Calculated properties

Within HISS, PbZnTe2 (space group P-4m2, #115) is found to have a V/N of 36.5 Å^3/atom.
In the lab, HfO2 (monoclinic, P21/c) at ambient pressure shows a smallest direct gap of 5.61 eV (powder, 300 K, diffuse reflectance). m-hafnium oxide (under 2 GPa pressure) was studied in DD-RSH-CAM, where its theoretical minimum direct band gap equals 6.783 eV.
TiNiCo4 (space group F-43m, #216) was studied in MACE-MPA-0 (machine-learned potential) (remark: without LO-TO splitting), where its highest-frequency Γ mode without LO–TO splitting equals 362 cm^-1.
Within PBEsol, Ba3HfZrSnO9 (space group P3m1, #156) is found to have an elastic stiffness coefficient c33 of 282.3 GPa, an elastic stiffness coefficient c44 of 104.1 GPa, a ν (Hill average) of 0.248, a vL (polycrystal) of 6.333 km s⁻¹, a vt (polycrystal) of 3.664 km s⁻¹ and an elastic-constant Debye temperature TD of 498.8 K.
Within LDA, Ir3Pt (space group P4/mmm) is found to have a V/N of 14.1 Å^3/atom.
Within PBEsol, LaGaCO (space group R-3m, #166) is found to have a hole effective mass (harmonic mean over directions) of 0.917 m0, an arithmetic mean of the Voigt and Reuss shear moduli of 70.85 GPa, an aggregate Young's modulus Y (VRH) of 180.5 GPa, an elastic stiffness coefficient c11 of 224.1 GPa and an elastic stiffness coefficient c12 of 80.13 GPa.
Within PBEsol, Ti6Zn2C (space group P4/mmm) is found to have an elastic stiffness coefficient c33 of 211.0 GPa, an elastic stiffness coefficient c44 of 88.61 GPa, a ν (Hill average) of 0.234, a vL (polycrystal) of 6.881 km s⁻¹, a vt (polycrystal) of 4.053 km s⁻¹ and an elastic-constant Debye temperature TD of 545.3 K.
CsKH2I4 (space group I422, #97) was studied in PBEsol (remark: doubtful), where its electron effective mass m* equals 0.31 m0.
Within r²SCAN, Ti2Zn2Sn (space group Cmmm) (on the lattice of Sc2Zn2Sn) is found to have a density of states N(E) averaged over approximately EF ± 0.2 eV of 0.745 states/eV per atom, a direction-averaged ωp of 2.642 eV and a mean ρ0 × λ over crystal directions of 17.92 10⁻¹⁶ Ω m².
CdSnBr6 (space group R-3, #148) was studied in PBEsol, where its elastic stiffness coefficient c13 equals 17.98 GPa, its elastic stiffness coefficient c33 equals 48.85 GPa, its elastic stiffness coefficient c44 equals 14.37 GPa, its ν (Hill average) equals 0.276, its vL (polycrystal) equals 2.758 km s⁻¹ and its vt (polycrystal) equals 1.534 km s⁻¹.
Within DD-RSH-CAM, Li2TlPBr6 (space group R-3, #148) is found to have a theoretical minimum direct band gap of 3.583 eV.
Ni3AuSn2 (space group P6/mmm, #191) (cell parameters taken from Ni3InSn2) was studied in r²SCAN, where its in-plane ρλ product equals 22.07 10⁻¹⁶ Ω m² and its ρλ along the c-axis equals 9.562 10⁻¹⁶ Ω m².